First-principles data

ordered W0.8Mo0.2 (R-3m, No. 166), (0001) surface plane, 13.6-Å-thick slab by MACE-MPA-0 (machine-learned potential) => surface energy 3.92 J m-2
ZnSiO3 (C2/m, No. 12), (001) surface plane, 11.0-Å-thick slab by LDA => electron affinity (EA) 5.15 eV
B3 BeS, As at the S position (As_S), 6.25% As substitution by PBE (remark: doubtful) => total spin moment per cell 0.093 μ_B, max. atomic spin moment ms 0.021 μ_B
ordered Sn0.5Ge0.25Si0.25 (P3m1, No. 156), Sb at the Si position (Sb_Si) (next to 4 Sn), 1/8 substitution by AM05 => DOS within ~0.4 eV of EF 0.199 states/eV per atom
CsAuO (I4/mmm, No. 139), F at the O position (F_O), 25% F substitution by HSE06@PBE => calculated electronic gap between occupied and empty levels 1.138 eV, total spin moment per cell 1 μ_B, max. atomic spin moment ms 0.164 μ_B
ordered Ta0.5Nb0.5C (P4/mmm, No. 123) by PBEsol => formation energy per atom -0.67 eV per atom
Al4CO4 (Cmc2_1, No. 36) by MACE-MPA-0 (machine-learned potential) => formation energy per atom -2.43 eV per atom [measured: formation enthalpy -2303 kJ/mol (powder, 298.15 K, vapour pressure measurements)]
InAl2Sb3 (P3m1, No. 156) by PBEsol => calculated widest DOS gap near the Fermi level EF 0.474 eV, calculated electronic gap between occupied and empty levels 0.474 eV
NbMoPd2Si2 (Pmn2_1, No. 31), neutral Si vacancy (V_Si) (next to 2 Mo, 3 Nb and 4 Pd), cell size N_atoms = 24 by PBE => DOS within ~0.4 eV of EF 0.582 states/eV per atom
RbAsF6 (R-3, No. 148), (11-20) surface plane, 3.9-Å-thick slab by HSE03 => electron affinity (EA) 3.34 eV
Ge2BiSbTe5 (Cm, No. 8) by PET-MAD-S 1.6 (machine-learned potential) => volume per atom 32.8 Å³/atom
ordered In0.5Ga0.5P (P3m1, No. 156), (11-20) surface plane, 10.0-Å-thick slab by PBEsol => electron affinity (EA) 3.96 eV
cubic antiperovskite Ca3GeO by PBE => a-axis lattice constant 4.736 Å, mass density 3.265 g/cc, avg. NN distance rNN 2.564 Å, O–neighbour distance averaged over the 6 closest atoms 2.368 Å [measured: a = 4.728 Å (diffraction)]
ordered Cs0.25Rb0.75H (Pm-3m, No. 221), neutral H interstitial (H_i), cell size N_atoms = 32 by WC => total spin moment per cell 1 μ_B, max. atomic spin moment ms 0.026 μ_B
Ga6P5As (P3m1, No. 156), neutral Ga on the P site (Ga_P) (site 3 of 5), cell size N_atoms = 36 by r2SCAN (remark: doubtful: the moment doesn't fit the electron count, so bands are partly filled on this k-mesh) => calculated widest DOS gap near the Fermi level EF 0.866 eV, calculated electronic gap between occupied and empty levels 0.000 eV
ordered Ba0.5Sr0.5HfO3 (I-42m, No. 121) by PBE => electron effective mass 0.62 m_0